Formula  Space group  Theory  Computed electronic band gap [eV]  observed
orthorhombic ruthenium monosilicide (RuSi)  Pmmn, orthorhombic  HSE06 hybrid DFT  0.0  RuSi (P213): band gap 0.31 eV (activated resistivity)
monoclinic ordered YAgHf0.5Zr0.5S4  C2/m, monoclinic  r2SCAN meta-GGA  1.0  -
Ag2LaYS4  I-4m2  r2SCAN meta-GGA  0.9  -
orthorhombic Zr2Ti2Ag intermetallic  Cmmm, orthorhombic  HSE06 hybrid DFT  0.0  -